{"compound": "BaN2", "space_group": "I4/mmm", "experimental value": "BaN2 (C2/c): volume = 18.39 Å³/atom (295 K, diffraction)", "method": "PET-OMAD-S (machine-learned potential)", "volume [Å³ per atom]": 17.9}
{"compound": "Ir₃Mg", "space_group": "#44", "system": "under 3 GPa pressure", "method": "PET-OMat-S (machine-learned potential)", "volume [Å³ per atom]": 14.5}